Compound & Space group & Functional & Result & measured \\
\hline
tetragonal Ca₂Co₃Si₃Zr₂ & P4/nmm & r2SCAN meta-GGA & volume per atom 18.9 Å3/atom & - \\
hexagonal Br₂LiSc & P6₃/mmc & r2SCAN meta-GGA & theoretical density 4.25 g cm⁻³; signed distance to the hull of all other phases (positive above) 246 meV/atom; cohesive energy per atom 3.37 eV/atom & - \\
cubic FeNi₈S₈ & Fm3̄m & r2SCAN meta-GGA & theoretical density 5.20 g cm⁻³; signed distance to the hull of all other phases (positive above) 20 meV/atom; cohesive energy per atom 4.31 eV/atom; total density of states (TDOS) at EF 0.67 per eV per atom & - \\
monoclinic CdO₇S₂ & P2₁/c & r2SCANh & theoretical direct band gap 6.00 eV; theoretical density 2.89 g cm⁻³; signed distance to the hull of all other phases (positive above) 14 meV/atom & - \\
hexagonal OV & P6̄2m & HSE06 hybrid DFT & volume per atom 10.6 Å3/atom & OV (Fm-3m): volume 8.57 Å³/atom (diffraction) \\
cubic LuPt₂Sc & Fm3̄m & DFT (PBE) & formation enthalpy -1.21 eV/atom & - \\
orthorhombic Cl₃InK₂ & Cmmm & r2SCAN+rVV10 & volume per atom 26.4 Å3/atom & - \\
monoclinic Au₂CsF₇ & C2/c & r2SCAN meta-GGA & magnetization M 0.00 μB/atom & - \\